DFT results

| Formula | Symmetry | Case | Method | Remark | Result | measured |
|---|---|---|---|---|---|---|
| WMn₃O₆ | R-3 | uniaxially strained by -0.5% along [11-20] | PET-OMat-S (machine-learned potential) | not the ground state | cell volume per atom 12.5 Å³ per atom | unstrained WMn3O6 (R-3): volume = 11.96 Å³/atom (diffraction) |
| Cu₉Ca₂Sr | R-3m | (0001) plane strained biaxially by -1% | DFT (r2SCAN) | - | electronic density of states near the Fermi level (within about 0.4 eV) 0.425 states/eV per atom; strain-induced change in total energy 1.617 meV/atom; half-trace of the in-plane stress tensor (compression negative) -1.191 GPa | - |
| NiTiGe | P-6m2 | lattice fixed to that of TiIrGe | DFT-PBEsol | doubtful | net magnetization 0.00 μ_B/atom | - |
| VMgN₂ | P6₃/mmc | lattice fixed to that of MgMoN₂ | DFT-PBEsol | - | net magnetization 0.17 μ_B/atom | - |